| Formula | Space group | Functional | Remark | Energy of formation [eV per atom] | measured |
|---|---|---|---|---|---|
| Nb2VC3 | P4/mmm, #123 | r²SCAN+SOC | - | -0.60 | - |
| Ca2BeSbBi | Cmc21, #36 | r²SCAN | - | -0.75 | - |
| NaAgH3 | I4/mmm, #139 | RPA@r²SCAN | doubtful: it includes the strain energy of another functional's geometry | 0.13 | - |
| spinel Sc2MgSe4 | Fd-3m, #227 | DFT-LDA | - | -1.59 | - |
| HgB2C8As8 | P-3m1, #164 | r²SCAN | doubtful: it includes the strain energy of another functional's geometry | 1.27 | - |
| YPd2AlGa2 | P-3m1 | r²SCAN | - | -0.80 | - |
| ZnZrNi2 | P4/mmm, #123 | TPSS | - | -0.31 | - |
| Rb2ZrBr6 | I4/m, #87 | DFT-LDA | - | -2.06 | - |
| LuZr3In2 | P-3m1 | HSE | - | -0.29 | - |
| Sc2TiN2 | Immm, #71 | PET-OMat-S (machine-learned potential) | - | -1.51 | - |
| AlVO4 | F-43m, #216 | HSE | - | -2.78 | - |
| HgCdSe2 | Pmc21, #26 | PET-OMat-S (machine-learned potential) | - | -0.40 | - |
| TlAlS2 | I-4m2, #119 | r²SCAN | - | -0.99 | - |
| Ta2NbAsP2 | Cc | r²SCAN | - | -0.92 | - |
| LaTaNbCu2 | I-4m2, #119 | r²SCAN | - | 0.21 | - |
| TiReSSe3 | P3m1, #156 | HSE06+D3(BJ) | - | -0.75 | - |
| CsK2InCl4 | P2/m, #10 | PET-OMAD-S (machine-learned potential) | - | -1.67 | - |
| MgSc2HfO6 | R-3, #148 | r²SCAN | - | -3.62 | - |
| ZrAgGa | P-6m2, #187 | PET-OMAD-S (machine-learned potential) | - | -0.37 | - |
| Cd2BN2Cl | C2/c, #15 | HSE | - | -0.46 | - |
| CaAuSi2 | P63/mmc, #194 | r²SCAN | - | -0.28 | - |
| LaIrAl | P-62m, #189 | vdW-DF-cx | doubtful: it includes the strain energy of another functional's geometry | -0.77 | - |
| InAl3Te4 | P63mc, #186 | HSE06+D3(BJ) | - | -0.38 | - |
| Ge3C | R-3m | PET-OMat-S (machine-learned potential) | - | 0.55 | - |
| Ba2MgSe3 | Immm | DFT-LDA | doubtful: it includes the strain energy of another functional's geometry | -1.67 | - |
| Sc2GeTe | P63/mmc, #194 | HSE | - | -1.21 | - |
| NaSe | P63/mmc | GGA-PBEsol | - | -0.80 | formation enthalpy = -193.9 kJ/mol (reaction calorimetry in liquid ammonia) |
| ZrPt2 | Immm, #71 | HSE | - | -1.18 | - |
| Mg3Zn2HgS6 | P3m1, #156 | PET-OMat-S (machine-learned potential) | - | -0.99 | - |
| Rb2NbSeCl5 | I4mm, #107 | r²SCAN+D3(BJ)-ATM | - | -1.83 | - |
| HfTa2C3 | Immm | GGA-PBEsol | - | -0.82 | - |
| Zr5TaAl3C3 | Cm, #8 | r²SCAN | - | -0.74 | - |